Simulation summary

With r²SCAN with independent particles and HSE06's gap, we obtain for Li5Cu3Hf2Ti2O12 in C2 (gap: HSE06, wavelength: 589, thickness: 500) a spread of the onset of absorption between polarisations of 0.06 eV, an absorption coefficient at 589 nm of 0.00 per μm, a limiting solar efficiency of a film 500 nm thick of 2.8 %, an electronic permittivity by independent particles of 4.64 and a Abbe number of 14.2.
With r²SCAN+rVV10 with independent particles and HSE06's gap, we obtain for ordered MgTe$_{0.5}$Se$_{0.5}$ in P3m1 a spread of the onset of absorption between polarisations of 0.54 eV, an electronic permittivity by independent particles of 4.84, a limiting solar efficiency of a film 500 nm thick of 4.6 % and an absorption coefficient at 589 nm of 0.00 per μm.
With r²SCAN with independent particles and HSE06's gap, we obtain for ordered Na$_2$Ga$_{0.5}$Al$_{0.5}$TaO$_5$ in Pmc2$_1$ (gap: HSE06, wavelength: 1550, thickness: 500) a spread of the onset of absorption between polarisations of 1.05 eV, an absorption coefficient at 1550 nm of 0.00 per μm, a limiting solar efficiency of a film 500 nm thick of 0.0 %, an electronic permittivity by independent particles of 3.47 and a Abbe number of 29.4.
Calculations on NaMgGeTe3 in P-31m (gap: HSE06, wavelength: 248, thickness: 500) with r²SCAN with independent particles and HSE06's gap yield a spread of the onset of absorption between polarisations of 0.10 eV, an absorption coefficient at 248 nm of 71.34 per μm, a limiting solar efficiency of a film 500 nm thick of 14.0 % and an electronic permittivity by independent particles of 7.33.
With r²SCAN+U+rVV10 with independent particles and r²SCAN+U+rVV10's gap, we obtain for infinite-layer CaCuO$_2$ a spread of the onset of absorption between polarisations of 0.19 eV and an electronic permittivity by independent particles of 6.58.
With r²SCAN with independent particles and HSE06's gap, we obtain for Zn8Si18O41(BO3)2 in C2 (gap: HSE06, wavelength: 355, thickness: 500) a spread of the onset of absorption between polarisations of 0.72 eV, an absorption coefficient at 355 nm of 0.00 per μm, a limiting solar efficiency of a film 500 nm thick of 0.0 %, an electronic permittivity by independent particles of 2.32 and a Abbe number of 71.3.
With r²SCAN+rVV10 with independent particles and HSE06's gap, we obtain for the magnesium vanadium sulfide MgV$_2$S$_4$ in Pnnm a spread of the onset of absorption between polarisations of 0.28 eV, an electronic permittivity by independent particles of 11.55 and an absorption coefficient at 589 nm of 27.14 per μm.
With r²SCAN with independent particles and HSE06's gap, we obtain for ZnTaNbO6 in P1 (gap: HSE06, wavelength: 589, thickness: 500) a spread of the onset of absorption between polarisations of 0.15 eV, an absorption coefficient at 589 nm of 0.00 per μm, a limiting solar efficiency of a film 500 nm thick of 0.0 %, an electronic permittivity by independent particles of 4.09 and a Abbe number of 32.5.
With r²SCAN with independent particles and G0W0's gap, we obtain for zinc aluminum telluride in I$\bar{4}$2m (gap: G0W0, wavelength: 193, thickness: 500) a spread of the onset of absorption between polarisations of 0.17 eV, an absorption coefficient at 193 nm of 167.68 per μm, a limiting solar efficiency of a film 500 nm thick of 5.5 %, an electronic permittivity by independent particles of 6.74 and a Abbe number of 10.9.
With r²SCAN with independent particles and HSE06's gap, we obtain for the calcium silver copper oxide Ca$_2$AgCuO$_4$ in Cmce a spread of the onset of absorption between polarisations of 0.14 eV, an electronic permittivity by independent particles of 9.68, a limiting solar efficiency of a film 30 nm thick of 18.5 % and an absorption coefficient at 589 nm of 40.68 per μm.
Calculations on GaAl2Sb3 in Cc with r²SCAN with independent particles and HSE06's gap yield a spread of the onset of absorption between polarisations of 0.01 eV, an electronic permittivity by independent particles of 10.84, a limiting solar efficiency of a film 500 nm thick of 20.8 % and an absorption coefficient at 589 nm of 2.93 per μm.
Calculations on BaLaMoTcO$_6$ in Pc with r²SCAN+U with independent particles and r²SCAN+U's gap yield a spread of the onset of absorption between polarisations of 0.05 eV, an electronic permittivity by independent particles of 6.54, an absorption coefficient at 589 nm of 16.24 per μm and a limiting solar efficiency of a film 30 nm thick of 11.5 %.
With r²SCAN with independent particles and HSE06's gap, we obtain for orthorhombic bismuth orthoniobate (gap: HSE06, wavelength: 365, thickness: 500) a spread of the onset of absorption between polarisations of 0.08 eV, an absorption coefficient at 365 nm of 0.00 per μm, a limiting solar efficiency of a film 500 nm thick of 0.0 %, an electronic permittivity by independent particles of 5.10 and a Abbe number of 23.8.
With r²SCAN+U with independent particles and r²SCAN+U's gap, we obtain for the potassium copper iron oxide KCuFe$_2$O$_4$ in P$\bar{6}$m2 a spread of the onset of absorption between polarisations of 0.00 eV, an electronic permittivity by independent particles of 6.13, an absorption coefficient at 589 nm of 6.92 per μm and a limiting solar efficiency of a film 30 nm thick of 8.9 %.
With r²SCAN with independent particles and HSE06's gap, we obtain for SiP$_4$SeCl$_2$ in P2$_1$/c a spread of the onset of absorption between polarisations of 1.70 eV, an electronic permittivity by independent particles of 5.85, a limiting solar efficiency of a film 500 nm thick of 31.6 % and an absorption coefficient at 589 nm of 4.74 per μm.
With r²SCAN with independent particles and G0W0's gap, we obtain for gallium(II) oxide in Pbca (gap: G0W0, wavelength: 589, thickness: 500) a spread of the onset of absorption between polarisations of 1.37 eV, an absorption coefficient at 589 nm of 0.00 per μm, a limiting solar efficiency of a film 500 nm thick of 0.2 %, an electronic permittivity by independent particles of 3.72 and a Abbe number of 26.1.
With r²SCAN with independent particles and r²SCANh's gap, we obtain for ordered Ba$_{0.5}$Sr$_{0.5}$ZrSe$_{0.5}$S$_{2.5}$ in P2$_1$/m (gap: own, wavelength: 1550, thickness: 500) a spread of the onset of absorption between polarisations of 0.40 eV, an absorption coefficient at 1550 nm of 0.00 per μm, a limiting solar efficiency of a film 500 nm thick of 12.1 % and an electronic permittivity by independent particles of 6.89.
With r²SCAN+rVV10 with independent particles and HSE06's gap, we obtain for the sodium barium niobium oxide Na$_2$BaNb$_4$O$_8$ in P6$_3$/mmc a spread of the onset of absorption between polarisations of 0.15 eV, an electronic permittivity by independent particles of 7.58, a limiting solar efficiency of a film 500 nm thick of 16.2 % and an absorption coefficient at 589 nm of 0.98 per μm.
With r²SCAN with independent particles and HSE06's gap, we obtain for Cu2GeSiHI3 in P3m1 a spread of the onset of absorption between polarisations of 1.33 eV, an electronic permittivity by independent particles of 6.40, a limiting solar efficiency of a film 500 nm thick of 28.0 % and an absorption coefficient at 589 nm of 1.83 per μm.
Calculations on the barium copper oxide Ba$_2$CuO$_3$ in Cmcm with r²SCAN+U with independent particles and r²SCAN+U's gap yield a spread of the onset of absorption between polarisations of 0.76 eV, an electronic permittivity by independent particles of 5.38 and an absorption coefficient at 589 nm of 21.17 per μm.
Calculations on the radium copper oxide Ra$_2$CuO$_3$ in Cmcm with r²SCAN+U with independent particles and r²SCAN+U's gap yield a spread of the onset of absorption between polarisations of 0.67 eV, an electronic permittivity by independent particles of 5.58 and an absorption coefficient at 589 nm of 16.42 per μm.
Calculations on Fe$_2$CoAs$_2$P$_4$ in P$\bar{1}$ (gap: G0W0, wavelength: 248, thickness: 500) with r²SCAN with independent particles and G0W0's gap yield a spread of the onset of absorption between polarisations of 0.03 eV, an absorption coefficient at 248 nm of 161.29 per μm, a limiting solar efficiency of a film 500 nm thick of 19.5 % and an electronic permittivity by independent particles of 21.17.
With r²SCAN with independent particles and G0W0's gap, we obtain for LiCa$_5$Mg$_9$P$_9$S in P3m1 (gap: G0W0, wavelength: 589, thickness: 500) a spread of the onset of absorption between polarisations of 0.01 eV, an absorption coefficient at 589 nm of 0.00 per μm, a limiting solar efficiency of a film 500 nm thick of 0.3 % and an electronic permittivity by independent particles of 6.10.
Calculations on patronite vanadium tetrasulphide in C2/c with r²SCAN+rVV10 with independent particles and HSE06's gap yield a spread of the onset of absorption between polarisations of 0.37 eV, an electronic permittivity by independent particles of 6.45 and an absorption coefficient at 589 nm of 0.00 per μm.
Calculations on K$_{18}$Pr$_{16}$Se$_3$S$_{32}$ in P2 (gap: own, wavelength: 589, thickness: 500) with r²SCAN+rVV10 with independent particles and r²SCAN+rVV10's gap yield a spread of the onset of absorption between polarisations of 1.68 eV, an absorption coefficient at 589 nm of 1.44 per μm, a limiting solar efficiency of a film 500 nm thick of 15.6 % and an electronic permittivity by independent particles of 5.22.
Calculations on ordered Ga$_{0.5}$Al$_{0.5}$Sb in I$\bar{4}$2d with r²SCAN+rVV10 with independent particles and G0W0's gap yield a spread of the onset of absorption between polarisations of 0.03 eV, an electronic permittivity by independent particles of 11.34, a limiting solar efficiency of a film 30 nm thick of 10.3 % and an absorption coefficient at 589 nm of 3.44 per μm.
Calculations on Ag$_7$HgZrNb$_7$O$_{24}$ in R3 (gap: HSE06, wavelength: 589, thickness: 500) with r²SCAN with independent particles and HSE06's gap yield a spread of the onset of absorption between polarisations of 0.04 eV, an absorption coefficient at 589 nm of 0.00 per μm, a limiting solar efficiency of a film 500 nm thick of 0.8 %, an electronic permittivity by independent particles of 5.38 and a Abbe number of 19.4.
With r²SCAN with independent particles and HSE06's gap, we obtain for CuSbTeS in Pnma a spread of the onset of absorption between polarisations of 0.25 eV, an electronic permittivity by independent particles of 15.89, a limiting solar efficiency of a film 30 nm thick of 15.4 % and an absorption coefficient at 589 nm of 36.42 per μm.
With r²SCAN with independent particles and HSE06's gap, we obtain for the lithium niobium oxide Li$_2$Nb$_4$O$_{11}$ in R3c (gap: HSE06, wavelength: 589, thickness: 500) a spread of the onset of absorption between polarisations of 0.01 eV, an absorption coefficient at 589 nm of 0.00 per μm, a limiting solar efficiency of a film 500 nm thick of 0.0 %, an electronic permittivity by independent particles of 4.83 and a Abbe number of 22.1.
With r²SCAN with independent particles and HSE06's gap, we obtain for the manganese titanium oxide Mn$_5$TiO$_{12}$ in Cmmm (gap: HSE06, wavelength: 193, thickness: 500) a spread of the onset of absorption between polarisations of 0.54 eV, an absorption coefficient at 193 nm of 102.10 per μm, a limiting solar efficiency of a film 500 nm thick of 19.1 % and an electronic permittivity by independent particles of 7.88.
Calculations on KB3S5 in P1 (gap: G0W0, wavelength: 589, thickness: 500) with r²SCAN+rVV10 with independent particles and G0W0's gap yield a spread of the onset of absorption between polarisations of 0.26 eV, an absorption coefficient at 589 nm of 0.00 per μm, a limiting solar efficiency of a film 500 nm thick of 0.0 %, an electronic permittivity by independent particles of 4.14 and a Abbe number of 25.1.
With r²SCAN+U with independent particles and r²SCAN+U's gap, we obtain for copper monoxide in P6$_2$22 a spread of the onset of absorption between polarisations of 0.30 eV, an electronic permittivity by independent particles of 7.70, an absorption coefficient at 589 nm of 13.91 per μm and a limiting solar efficiency of a film 30 nm thick of 11.9 %. Measurements on CuO (C2/c) find an electronic permittivity of 6.45 (polycrystal, ellipsometry).